First-principles data

HSEsol gives the (1 0 0) surface of InPt2Ti2 [P4/mbm, #127] (t_film = 7.4 Å) a calculated electronic band gap of 0.00 eV.
In experiments on RuDyAsO (Pmmn), the ordered moment is 7.6 μB (for Dy, give or take 0.1, at 1.5 K, by neutron diffraction, on a polycrystal). DFT (PBEsol) gives RuDyAsO [P4/nmm, #129] a DOS within ~0.2 eV of EF of 2.036 states/eV per atom, a degree of spin polarisation around EF of -87.58 % and a highest spin moment of any atom of 4.737 Bohr magnetons.
AM05 predicts that substitutional Na on the Ge site in α-PbO2-type germanium dioxide [Pbcn, #60] (sublattice concentration 1/16) has a M_tot per cell of 3 Bohr magnetons and a highest spin moment of any atom of 0.405 Bohr magnetons.
r²SCAN+rVV10 gives substitutional Ga on the Mo site in epsilon-molybdenum trioxide (sublattice concentration 1/8) a substitutional energy of 4.65 eV.
MACE-MPA-0 (machine-learned potential) predicts that the (0 1 0) surface of PtHfSi2 [Pmn21, #31] (t_film = 17.1 Å) has an E_surf of 1.69 J m-2.
WC predicts that substitutional Ca on the Na site in NiNaSO4F [C2/c, #15] (sublattice concentration 1/4) (remark: not the ground state; doubtful: it includes the strain energy of another functional's geometry) has a substitutional energy of -2.27 eV.
r2SCAN meta-GGA predicts that CuIr2Sr2Si3 [Amm2, #38] has a DOS within ~0.2 eV of EF of 0.420 states/eV per atom.
DFT (PBEsol) gives a neutral Se vacancy (site 3 of 3) in Ba2Se3S [P1] (36-atom cell, from the pure elements) a defect formation enthalpy ΔHf of 0.73 eV.
SevenNet-l3i5 (machine-learned potential) gives a neutral Ca vacancy in CaLiCl3 [R3c, #161] (relative to the pure elements, supercell of 40 atoms) a defect formation enthalpy ΔHf of 7.79 eV.
r2SCAN meta-GGA predicts that substitutional C on the N site (site 6 of 6) in TiZr4HfN6 [P4mm, #99] (sublattice concentration 1/24) has a unit-cell edge length a of 3.207 Å, a cell length c of 13.61 Å, a ⟨d⟩ from the doped site to its 6 NNs of 2.244 Å and a change in average atomic volume of 0.332 %.
OFR2 predicts that Au4Ca3Ge2 [C2/m, #12] has a DOS within ~0.2 eV of EF of 0.440 states/eV per atom.
r2SCAN meta-GGA gives the (1 1 0) surface of Pt3Co [P4/mmm, #123] (t_film = 3.8 Å) a work function φ of 5.50 eV.